| formula | symmetry | case | theory | Debye temperature ΘD from the average sound velocity [K] | measured |
|---|---|---|---|---|---|
| marcasite-type iron diselenide | - | - | DFT (PBEsol) | 486.0 | Debye temperature 366 K (calorimetric, low-temperature limit) |
| LiBPbO4 | I-4 | - | DFT (PBEsol) | 350.9 | - |
| Co2RuNb | P4/mmm, No. 123 | - | DFT (PBEsol) | 519.7 | - |
| HfTaC2 | P-3m1, No. 164 | - | DFT (PBEsol) | 517.4 | - |
| CuAgIrRu | P3m1, No. 156 | - | DFT (r2SCAN) | 338.9 | - |
| IrCu | P-6m2 | - | DFT (r2SCAN) | 336.2 | - |
| CuWTa2 | P4/mmm, No. 123 | - | DFT (PBEsol) | 281.8 | - |
| Mo2AsB | P-6m2, No. 187 | - | DFT (r2SCAN) | 550.3 | - |
| Pb3STe2 | P-3m1, No. 164 | - | DFT (PBEsol) | 195.6 | - |
| Ti | P6/mmm | - | DFT (PBEsol) | 475.4 | Ti (hcp, P63/mmc): Debye temperature 425 K (calorimetric, low-temperature limit, critically evaluated) |
| InBN2 | P-4m2 | - | DFT (PBEsol) | 648.8 | - |
| ZrAl3 | Pm-3m | on the lattice of ZrIr3 | DFT (PBEsol) | 616.7 | unstrained ZrAl3 (I4/mmm): Debye temperature 577 K (single crystal, 295 K, from elastic constants, ultrasonic velocities) |
| α-thallium | - | at 1 GPa | DFT (PBEsol) | 83.73 | Tl (P63/mmc) at ambient pressure: Debye temperature 78.5 K (low-temperature value) |
| ZrTaCN | P4/mmm | - | DFT (LDA) | 633.7 | - |
| Ag2RhIr | P3m1, No. 156 | - | DFT (PBEsol) | 307.5 | - |
| Cs4Cl3F | Pm-3m, No. 221 | - | DFT (PBEsol) | 140.8 | - |